Simulation summary

Task: estimate the PET-OMat-S (machine-learned potential) result for diopside (CaMgSi2O6) [C2/c].
Answer: volume 11 Å³/atom
As measured, it has a volume of 10.93 Å³/atom (10 K, diffraction).

Q: What does r2SCAN+D3(BJ) give for γ-germanium nitride (remark: doubtful: it includes the strain energy of another functional's geometry)?
A: The formation energy is -0.2 eV/atom.
Experimentally, Ge3N4 (phase not stated) has a formation enthalpy of -61.9 kJ/mol (298 K).

Task: estimate the DFT-PBE result for Mg₃CdCu₂Te₆ [Pm, No. 6].
Answer: mean distance from the Cu site to its 4 nearest neighbours 2.640 Å

Q: What does EAM (force field) give for Ti₃Mo₅ [C2/m, No. 12]?
A: The volume is 16 Å³/atom.